Calculated properties

formula & space group & case & functional & result & experimental value \\
\hline
LiNbO2 & P63/mmc & neutral Li-on-Nb antisite, 32-atom cell, from the pure elements & DFT (r2SCAN) & formation energy 2.18 eV & - \\
2H-WTe$_2$ & - & 2D sheet, 1L & LDA (VWN) & calculated bandgap energy 1.10 eV & WTe2 (1T' monolayer, Pmn21): band gap = 0.06 eV (monolayer, film, ARPES) \\
rhombohedral Hf$_2$CS & #166 & neutral H in an interstitial position (H$_{i}$), 28-atom supercell & MS2 & DOS within ~0.4 eV of E$_F$ 0.240 states/eV per atom & - \\
CoCu3 & Cmcm & - & DFT (PBEsol) & ΔE$_f$ 0.11 eV/atom & - \\